{"compound": "39R-silicon carbide", "system": "+1.5% biaxial strain in the (0001) plane", "method": "Tersoff (force field)", "volume [Å³/atom]": 10.6, "lab value": "unstrained SiC (P3m1): volume = 10.34 Å³/atom (diffraction)"}
{"compound": "TiSnF8", "system": "sheet, -2% biaxial strain in its plane", "method": "optB86b-vdW", "theoretical smallest direct gap [eV]": 3.929}
{"compound": "V6PN2", "space_group": "P-31m, trigonal", "system": "+4.5% shear strain between [11-20] and [1-100]", "method": "MACE-MPA-0 (machine-learned potential)", "energy relative to the unstrained cell [meV/atom]": 4.204, "shear stress [GPa]": 2.545}
{"compound": "GeS2", "space_group": "Ibam", "method": "HSE06+D3(BJ)", "theoretical smallest direct gap [eV]": 3.213}
{"compound": "monoclinic hafnium oxide", "space_group": "P21/c, monoclinic", "system": "+3.6% shear strain between [001] and [010]", "method": "PBE", "mean distance to the nearest neighbour [Å]": 2.075, "shortest distance from Hf to its first shell of neighbours [Å]": 2.038, "longest distance from Hf to its first shell of neighbours [Å]": 2.315}
{"compound": "SnCl4 (tin tetrachloride)", "space_group": "P2/c, monoclinic", "system": "+1.6% biaxial strain in the (001) plane", "method": "r2SCAN+D3(BJ)", "longest distance from Cl to its first shell of neighbours [Å]": 2.601, "strain normal to the (001) plane [%]": -0.706}
{"compound": "Sn8AgAu", "space_group": "C222, orthorhombic", "method": "SevenNet-l3i5 (machine-learned potential)", "volume [Å³/atom]": 26.5}
{"compound": "tetragonal tin monoxide", "system": "+1.5% biaxial strain in the (001) plane", "method": "LDA", "remark": "doubtful: it includes the strain energy of another functional's geometry", "energy relative to the unstrained cell [meV/atom]": 15.17}